{"compound": "As2Se3", "space_group": "C2/m", "system": "sheet, 1 layer", "method": "PBE+D3(BJ)", "electron affinity [eV]": 4.35}
{"compound": "(100)-oriented ordered Sn₀.₂₅Si₀.₇₅ surface", "space_group": "P2/m", "system": "H-terminated 5.7 Å slab", "method": "SCAN", "electron affinity [eV]": 3.51}
{"compound": "CsRbAu₂Se₂ (cesium rubidium gold selenide)", "space_group": "Amm2", "system": "(010) surface, 14.3 Å thick film", "method": "HSE06@PBE", "electron affinity [eV]": 2.25}
{"compound": "TiO₂ (titanium oxide)", "space_group": "Pnma", "system": "(001) surface, 18.0 Å thick film", "expt.": "TiO2 (phase not stated): electron affinity 3.9 eV", "method": "PBEsol+U", "electron affinity [eV]": 3.53}
{"compound": "(110)-oriented ordered RbCl₀.₅I₀.₅ surface", "space_group": "P4/mmm", "system": "8.8 Å thick film", "method": "PBEsol", "electron affinity [eV]": 1.64}
{"compound": "(010)-oriented In₂Al₂N₃P surface", "space_group": "Cm", "system": "5.3 Å thick film", "method": "r2SCAN", "electron affinity [eV]": 4.32}
{"compound": "α-SnSe", "system": "sheet, 1L", "expt.": "SnSe (orthorhombic (GeS-type, Pnma)): electron affinity 4.03 eV ((100) face, photoemission plus optical absorption)", "method": "rev-vdW-DF2", "remark": "doubtful: the k-points may have missed a band edge, or a crossing of bands", "electron affinity [eV]": 3.51}
{"compound": "YNbO₄ (yttrium niobium oxide)", "space_group": "P2/c", "system": "(001) surface, 10.5 Å thick film", "method": "WC", "electron affinity [eV]": 3.74}
{"compound": "orthorhombic tridymite (SiO₂)", "space_group": "C222₁", "system": "(110) surface, 4.4 Å thick film", "expt.": "SiO2 (phase not stated): electron affinity 0.9 eV", "method": "HSE06@PBE", "electron affinity [eV]": 2.49}
{"compound": "Mo₃WS₄Se₄", "space_group": "R3m", "system": "sheet, 1L", "method": "r2SCAN+D3(BJ)", "remark": "doubtful", "electron affinity [eV]": 3.74}
{"compound": "ZnSe (zinc selenide)", "system": "(110) film, thickness ~10 Å, S replacing the outermost Se atoms", "method": "revPBE", "electron affinity [eV]": 3.81}
{"compound": "SrZn₂Sb₂ (strontium zinc antimonide)", "space_group": "P3̄m1", "system": "(112̄0) surface, 4.5 Å thick film", "method": "AM05", "electron affinity [eV]": 2.61}